First-principles data

| compound | space group | system | theory | remark | result | experiment |
|---|---|---|---|---|---|---|
| TiVO4 | P21/c | -1% biaxial strain in the (001) plane | DFT (r2SCAN) | - | magnetization M 0.17 Bohr magnetons per atom | - |
| NbTiGe₂ | #38 | +1.5% biaxial (100) strain at constant perpendicular cell length | DFT (PBEsol) | - | calculated bandgap energy 0.00 eV | - |
| Sc2BiSbSe4Te2 | - | sheet, -2% biaxial strain in its plane | DFT (PBEsol) | - | electron effective mass 0.87 m₀ | - |
| Hf3TeSSe4 | Cm | - | vdW-DF-cx | doubtful: the gap is so narrow that the bands may be inverted | hole eff. mass (directional harmonic avg.) 0.238 m₀ | - |
| InZnGaO₄ | #160 | - | DFT (PBEsol) | - | E_form -1.70 eV/atom | - |
| kyanite (Al₂SiO₅) | #2 | at a pressure of 1.5 GPa | DFT (r2SCAN) | - | calculated Eg^dir 6.835 eV | Al2SiO5 (kyanite, P-1) at ambient pressure: band gap 9.4 eV (300 K, normal-incidence specular reflectance) |
| TiO₂ | #154 | cell parameters taken from SnO₂ | DFT (PBE) | without LO-TO splitting | highest-frequency Γ mode without LO–TO splitting 941 1/cm | unstrained TiO2 (P42/mnm): highest zone-centre phonon 828 cm⁻¹ (300 K, polarised Raman) |
| RhSbCo₂O₆ | #146 | - | PBE+U | - | magnetization M 0.00 Bohr magnetons per atom | - |
| Fe3Co3Si2 | R3m | -1.5% biaxial strain in the (0001) plane | DFT (PBEsol) | - | cell length a 3.874 Å; unit-cell parameter c 19.48 Å; volumetric mass density 7.880 g/cm^3; average nearest-neighbor distance ⟨dNN⟩ 2.372 Å; shortest Si–X distance (X in the first shell) 2.366 Å; maximum first-shell bond length around silicon 2.452 Å | - |
| NbC | P63/mmc | on the lattice of NbN | DFT (PBEsol) | - | average nearest-neighbor distance ⟨dNN⟩ 2.193 Å; average distance from the C site to its 6 nearest neighbors 2.193 Å | - |
| LuGdO₃ | #156 | - | DFT (r2SCAN) | - | calculated bandgap energy 4.50 eV | - |
| GaAl3N4 | P-4m2 | -1.2% biaxial strain in the (110) plane | TASK | doubtful | hole eff. mass (directional harmonic avg.) 0.738 m₀ | - |
| RuNb2N3 | I4/mmm | - | SCAN | - | density of states within about 0.2 eV of the Fermi energy 0.458 states/eV per atom | - |
| Sn₂Ag₅Zr | #25 | -2% (100) biaxial strain | DFT (r2SCAN) | - | maximum first-shell bond length around tin 3.315 Å; lattice strain Δd/d0 of the (100) planes 1.895 % | - |
| B₂NAs | #187 | - | rev-vdW-DF2 | - | E_form 0.69 eV/atom | - |
| rhombohedral AgBiSe2 | R-3m | +2.4% uniaxial strain along [11-20] | SCAN | doubtful: the gap is so narrow that the bands may be crossed or inverted | calculated bandgap energy 0.13 eV | unstrained AgBiSe2 (P-3m1): band gap 0.6 eV (at an unstated temperature) |
| half-Heusler BiFeNb | - | - | PET-OMat-S (machine-learned potential) | - | bulk modulus 164 GPa | - |
| TiZrHf₂Si₄ | #6 | - | PET-MAD-S 1.6 (machine-learned potential) | - | volume 16.6 Å³ per atom | - |
| P₃Sb | #6 | - | DFT (PBEsol) | - | density of states within about 0.2 eV of the Fermi energy 0.210 states/eV per atom | - |
| H₄MnO₂BrCl | #8 | uniaxially strained by +0.5% along [010] | hybrid DFT (HSE06) | - | maximum site-projected spin moment 4.599 Bohr magnetons | - |
| Ta₄Ti₄CN₇ | #38 | - | MACE-MPA-0 (machine-learned potential) | - | E_form -1.31 eV/atom | - |
| alpha-SnO | P4/nmm | - | DFT (LDA) | - | lowest zone-center optical phonon frequency (negative if imaginary) 119.5 1/cm | - |
| Ga₂O₃ | #167 | cell parameters taken from Fe₂O₃ | DFT (PBEsol) | - | calculated bandgap energy 4.43 eV | unstrained Ga2O3 (α, corundum, R-3c): band gap 5.1 eV |
| Nb₂TaC₃ | #187 | cell parameters taken from TaNb₂N₃ | DFT (PBE) | - | average nearest-neighbor distance ⟨dNN⟩ 2.235 Å; average distance from the C site to its 6 nearest neighbors 2.236 Å | - |
| MgCu2ZrO4 | P-6m2 | - | PET-OMat-S (machine-learned potential) | - | lowest zone-center optical phonon frequency (negative if imaginary) 13.10 1/cm | - |
| Ni₈CoFe₃ | #10 | uniaxially strained by +1.5% along [001] | DFT (PBE) | - | cell length a 5.037 Å; lattice constant b 3.496 Å; unit-cell parameter c 8.025 Å; volumetric mass density 8.618 g/cm^3; average nearest-neighbor distance ⟨dNN⟩ 2.492 Å; shortest Fe–X distance (X in the first shell) 2.483 Å | - |
| BaSrHf2O6 | Imm2 | - | BLYP | doubtful | hole eff. mass (directional harmonic avg.) 2.148 m₀ | - |
| Sn₂Co₃PtSi₂ | #6 | cell parameters taken from PtCo₃Ge₂Si₂ | DFT (PBEsol) | - | density of states within about 0.2 eV of the Fermi energy 0.487 states/eV per atom | - |
| ZnPbSSe | #156 | - | DFT (PBEsol) | - | lowest zone-center optical phonon frequency (negative if imaginary) 23.56 1/cm; ⟨ε∞⟩ 8.206; polarization-averaged long-wavelength refractive index 2.865 | - |
| L12 Al₃Y | - | - | DFT (PBE) | - | cell length a 4.260 Å; volumetric mass density 3.648 g/cm^3; average nearest-neighbor distance ⟨dNN⟩ 3.012 Å | Al3Y (phase not stated): density 3.613 g/cm³ (X-ray density) |
| GaAl2N3 | P3m1 | - | DFT (PBE) | - | calculated Eg^dir 2.967 eV | GaAl2N3 (alloy, P63mc): band gap 4.87 eV (film, optical transmittance and reflectance) |
| TiAl₂PbO₆ | #123 | - | SevenNet-0+D3(BJ) (machine-learned potential) | without LO-TO splitting | highest-frequency Γ mode without LO–TO splitting 927 1/cm | - |